Simulation summary

| formula | symmetry | method | result | experiment |
|---|---|---|---|---|
| orthorhombic Ca2CdSTe2 | Immm | DD-r²SCANH | theoretical smallest valence-to-conduction band gap at the same k-point 2.742 eV | - |
| cinnabar-type HgSe | - | PET-MAD-S 1.6 (machine-learned potential) | mean atomic volume 28.0 A^3/atom | HgSe (F-43m): volume 27.98 Å³/atom (diffraction) |